Within DFT (PBEsol), Ti2Pt2SnSi [P-4m2] (remark: without LO-TO splitting) is found to have a top zone-centre optical mode of 324 cm-1.

LiBa$_2$CuP$_2$ [No. 187] was studied in DFT (PBEsol), where its second-order elastic constant C$_{33}$ equals 89.21 GPa, its second-order elastic constant C$_{44}$ equals 35.77 GPa, its Poisson's ratio from the Hill-averaged bulk and shear moduli equals 0.228, its longitudinal sound speed in the polycrystalline material equals 4.573 km/s, its polycrystalline shear wave velocity equals 2.715 km/s and its elastic Debye temperature θ$_D$ equals 312.9 K.

InGa$_3$Te$_2$Se$_2$ [No. 160] (+1% biaxial strain in the (0001) plane) was studied in rVV10, where its strain energy equals 1.355 meV atom⁻¹ and its average in-plane stress (tensile positive) equals 0.717 GPa.

HfZrCu [P4/mmm] was studied in r2SCAN meta-GGA, where its cell volume per atom equals 18.9 Å³/atom.

Within DFT (PBEsol), Cd$_2$HgMgTe$_4$ [No. 25] (remark: doubtful) is found to have a relative permittivity ε$_r$ (electronic contribution, averaged over directions) of 9.185 and a polarization-averaged long-wavelength refractive index of 3.031.

Within DFT (PBEsol), RbGeO$_6$I [No. 149] is found to have a low-frequency dielectric constant of 7.4.

Ga2N [R-3m] was studied in DFT (PBEsol) (remark: without LO-TO splitting), where its top zone-centre optical mode equals 343 cm-1.

ordered Fe<sub>3</sub>Al<sub>0.5</sub>Ga<sub>0.5</sub>Si<sub>2</sub> [I4/mmm] (+3% [001] uniaxial strain, lateral dimensions fixed) was studied in r2SCAN meta-GGA, where its calculated electronic band gap equals 0.00 eV.

LiYPtSn [F-43m] was studied in AM05, where its cell volume per atom equals 18.3 Å³/atom.

BaAuF5 [P-1] was studied in DFT (PBEsol), where its D$_{calc}$ equals 5.215 g/cm³, its mean nearest-neighbour distance equals 2.075 angstrom, its b equals 4.902 angstrom, its length of lattice vector c equals 6.305 angstrom and its avg. NN distance at the Ba site (6 neighbors) equals 2.645 angstrom.

RhInO$_4$ [No. 14] was studied in HISS, where its lowest optical phonon frequency at Γ (imaginary shown as negative) equals 101.1 cm-1.

Within PET-OMat-S (machine-learned potential), Cd$_2$Hg$_2$SeTe$_3$ [No. 156] (remark: without LO-TO splitting) is found to have a top zone-centre optical mode of 155 cm-1.

MgGeO$_3$ [No. 51] was studied in DFT-LDA, where its calculated electronic band gap equals 1.66 eV. Experiment gives MgGeO3 (Pbca) an optical gap of 5.68 eV (polycrystal, 295 K, diffuse reflectance).

Within DFT (PBEsol), In$_4$SbP$_3$ [No. 221] is found to have a cell volume per atom of 22.3 Å³/atom.

Within PET-OMat-S (machine-learned potential), LaAg$_4$Si$_2$ [No. 139] (remark: without LO-TO splitting) is found to have a top zone-centre optical mode of 189 cm-1.

Sr$_2$HgO$_2$Cl$_2$ [No. 12] (+0.5% biaxial strain in the (001) plane) was studied in r2SCAN meta-GGA (remark: doubtful: two programs disagree under PBEsol), where its a equals 11.97 angstrom, its shortest Hg–X distance (X in the first shell) equals 1.989 angstrom and its distance from Hg to its farthest first-shell neighbor equals 1.989 angstrom.